First-principles data

crystal; space group; system; theory; remark; result; observed
Sb3Te4; R-3m; at 4.5 GPa; HSE06+D3(BJ); -; calculated band gap Eg 0.00 eV; -
Sb2O3; P21/m; -; r²SCAN+D3(BJ); -; cell volume per atom 17.5 Å³/atom; Sb2O3 (Fd-3m): volume = 17.17 Å³/atom (diffraction)
Fe-Cu-Al compound FeCu2Al4; R-3m; ordering with R-3m symmetry, 50% of pairs unlike; PET-OMat-S (machine-learned potential); -; "Hill shear modulus 47.83 GPa; aggregate Young's modulus Y (VRH) 125.6 GPa; c11 202.8 GPa; c12 95.57 GPa; c13 56.42 GPa; c33 189.8 GPa"; -
Rh-Mn-Ag compound RhMn3Ag2; Amm2; -; r2SCAN; not the ground state; "crystallographic density Dx 8.485 g/cm³; mean nearest-neighbour distance 2.705 Å; a 4.685 Å; b-axis lattice constant 8.318 Å; length of lattice vector c 4.856 Å; mean distance d_avg of the 12 nearest atoms from the Mn site 2.818 Å"; -
α-N; Pa-3; pressurized to 2 GPa; LDA; -; calculated band gap Eg 6.64 eV; N2 (Pa-3): optical gap = 8.5 eV (film, 6 K, VUV absorption)
Ge7C; Pmm2; +3% biaxial strain parallel to (010), zero out-of-plane strain; optB88-vdW; -; calculated band gap Eg 0.00 eV; -
Fe-Co-Pd compound Fe3Co4Pd; Pm; (001) in-plane biaxial strain of -0.75%; PET-OMat-S (machine-learned potential); -; cell volume per atom 11.9 Å³/atom; -
TaB (tantalum boride); Cmcm; +1% biaxial strain parallel to (001), zero out-of-plane strain; r2SCAN; -; "near-Fermi-level density of states (DOS, window half-width ≈ 0.2 eV) 0.204 states/eV per atom; average vF 6.794 10⁵ m/s; strain energy Es 4.827 meV/atom; mean in-plane stress σ∥ (positive = tensile) 6.867 GPa"; -